DFT results

monoclinic Al1 B2 Bi1 O6 (C2) by r²SCAN+rVV10 -> ΔE_f -2.49 eV/atom
cubic Bi1 Rh1 Se1 (P2_13) by r2SCAN -> ΔE_f -0.47 eV/atom
tetragonal Ac2 Ge2 Tl1 (P4/mbm) by r2SCAN -> ΔE_f -0.75 eV/atom
tetragonal Hg2 Sr3 (P4/mbm) by r2SCAN -> ΔE_f -0.48 eV/atom
rhombohedral Lu1 Rb1 Se2 (R-3m) by r2SCAN -> ΔE_f -1.96 eV/atom
Ruddlesden-Popper Ba2ZrS4 by r²SCAN+rVV10 -> ΔE_f -2.25 eV/atom
tetragonal Ag1 Cu4 (I4/m) by r2SCAN -> ΔE_f 0.09 eV/atom
rhombohedral Co1 La2 Mn6 O24 Rh7 (R-3) by HSE06 -> ΔE_f -1.68 eV/atom
orthorhombic palladium disulfide by r²SCAN+rVV10 -> ΔE_f -0.35 eV/atom; vs expt.: formation enthalpy = -81 kJ/mol (298 K, thermochemical tables)
trigonal Al1 Cu4 Dy1 (P3m1) by r2SCAN -> ΔE_f -0.27 eV/atom
tetragonal Ge1 Sc1 V1 (I4/mmm) by PBEsol -> ΔE_f -0.63 eV/atom
orthorhombic C1 Si1 Th1 W2 (Cmcm) by r2SCAN -> ΔE_f -0.43 eV/atom
orthorhombic Pd1 Y1 (Cmcm) by r²SCAN+rVV10 -> ΔE_f -0.91 eV/atom; vs expt.: Pd1 Y1 (phase not stated): formation enthalpy = -190 kJ/mol, or -0.984 eV/atom (298 K, high temperature calorimetry)
trigonal As2 Cu1 Sr1 Zn1 (P3m1), spin-paired calculation by r²SCAN+rVV10 -> ΔE_f -0.64 eV/atom
BaGe7P12 (R-3) by r²SCAN+rVV10 -> ΔE_f -0.23 eV/atom
rhombohedral Ba2 Ni1 Zn1 (R3m) by r²SCAN+rVV10 -> ΔE_f -0.09 eV/atom